1. Sn₂HgPr [P4/mmm, No. 123]: r2SCAN+rVV10 volume 26 Å³/atom
2. ZrIn [P4/mmm]: r2SCAN meta-GGA volume 22 Å³/atom
3. NaCl-type SnTe: r2SCAN+rVV10 volume 32 Å³/atom [experimental value: volume 31.45 Å³/atom (diffraction)]
4. Gd3CoAl3Si2 [P-62m]: r2SCAN meta-GGA volume 19 Å³/atom